Computed values

AM05 run on LuAg2 (I4/mmm) finished: formation energy = -0.33 eV/atom
r²SCAN+rVV10 run on H2O2Sr (Pnma) finished: formation energy = -2.01 eV/atom [observed: formation enthalpy -959.4 kJ/mol (298 K)]
hybrid DFT (HSE06) run on B2Fe2O5 (P-1) finished: formation energy = -2.12 eV/atom
r²SCAN0 run on Cu3K3S7Th2 (Cmcm) finished: formation energy = -1.65 eV/atom
MS2 run on rhombohedral B4C finished: formation energy = -0.04 eV/atom [observed: formation enthalpy -71 kJ/mol (298 K)]
MS2 run on perovskite F3KZn finished: formation energy = -2.51 eV/atom
optB88-vdW run on 3R-Cl2Zr finished: formation energy = -1.94 eV/atom [observed: Cl2Zr (phase not stated): formation enthalpy -1.734 eV/atom (298.15 K)]
MACE-MPA-0 (a learned potential that was trained on PBE), at its own relaxed structure and not DFT's run on HfPtSn (F-43m) finished: formation energy = -0.99 eV/atom
PBE+D3 run on L21 Co2SnTi finished: formation energy = -0.43 eV/atom [observed: formation enthalpy -154 kJ/mol (powder, 298 K, high-temperature direct synthesis calorimetry)]
r²SCAN+D4 run on AlN (F-43m) finished: formation energy = -1.66 eV/atom [observed: AlN (hexagonal, P63mc): formation enthalpy -318 kJ/mol (298 K)]
vdW-DF2 run on C15 LuRh2 finished: formation energy = -0.75 eV/atom
HSEsol run on baghdadite (Ca3O9Si2Zr) finished: formation energy = -3.33 eV/atom